Calculated properties

According to rev-vdW-DF2, Al2B2Sb3As in Cm, no. 8 has a volume of 22.3 Å³/atom. According to PBEsol, Mg4SbAsN in Cmcm has a volume of 18.0 Å³/atom. At the PBEsol level, MgY5Sc4 in P4/mmm, no. 123 shows a volume of 27.1 Å³/atom. At the PET-OMAD-S (machine-learned potential) level, In8TeSeS2 in Cm shows a volume of 25.8 Å³/atom. At the HSE06 level, RuSnPb in Ima2, no. 46 shows a volume of 20.3 Å³/atom. At the rVV10 level, Hf4Se7S in Pm shows a volume of 25.7 Å³/atom. According to PBEsol, Nb8Mo6FeNi in Fmmm, no. 69 has a volume of 15.7 Å³/atom. At the PBEsol level, Rh2NiAl3 in P4/mmm, no. 123 shows a volume of 12.7 Å³/atom. At the PET-MAD-S 1.6 (machine-learned potential) level, InGa4AlSb6 in Cm, no. 8 shows a volume of 30.0 Å³/atom. According to r²SCAN, MgCd3HgTe5 in Cm, no. 8 has a volume of 35.0 Å³/atom. According to PET-OMat-S (machine-learned potential), Ta3NbRu5Co in Cm has a volume of 15.3 Å³/atom. According to EAM (force field), Ta6W5Al in Immm, no. 71 has a volume of 17.1 Å³/atom. According to HISS, CrCo3 in Pm-3m, no. 221 (remark: doubtful: the cell isn't fully relaxed) has a volume of 12.7 Å³/atom. At the PET-OMAD-S (machine-learned potential) level, PtZn in Pmmn, no. 59 shows a volume of 14.3 Å³/atom. Measurements on PtZn (P4/mmm) find a volume of 14.40 Å³/atom (diffraction). According to PBEsol, LaZnIn in C2/m, no. 12 has a volume of 24.4 Å³/atom. According to r²SCAN, pyrite-type ruthenium diselenide has a volume of 17.7 Å³/atom. When RuSe2 (Pa-3) is measured, the volume is 17.42 Å³/atom (diffraction). At the r²SCAN level, TaNi2AlGe2 in I4mm, no. 107 shows a volume of 13.5 Å³/atom. At the PBEsol level, Ta5W3 in R32, no. 155 shows a volume of 17.2 Å³/atom. According to PET-OMat-S (machine-learned potential), Nb4Co3Ni5 in Amm2, no. 38 has a volume of 12.9 Å³/atom. According to HISS, Pd5Ag in C2/m, no. 12 has a volume of 15.4 Å³/atom. At the PBEsol level, MgZn4S3Te2 in R3m, no. 160 shows a volume of 23.3 Å³/atom. According to MACE-MPA-0 (machine-learned potential), LaRhCuZn in R3m has a volume of 19.9 Å³/atom. At the PBEsol level, In8P3Sb5 in Cm, no. 8 shows a volume of 31.0 Å³/atom. At the LDA level, CdSe (cadmium selenide) in P42/mnm, no. 136 shows a volume of 28.4 Å³/atom. When CdSe (P63mc) is measured, the volume is 28.05 Å³/atom (diffraction).